Calculated properties

In experiments on InSe (layered, R3m), the electron affinity is 4.45 eV (few layers). We ran LDA on an ultrathin sheet of InSe (R3m, #160) (1-layer slab) and found that its electron affinity χ is 4.53 eV.
When a (0001) slab of quartz-type GeO₂ (9.5 Å thick layer) is calculated with PBE+D3(BJ), the electron affinity χ is 4.97 eV.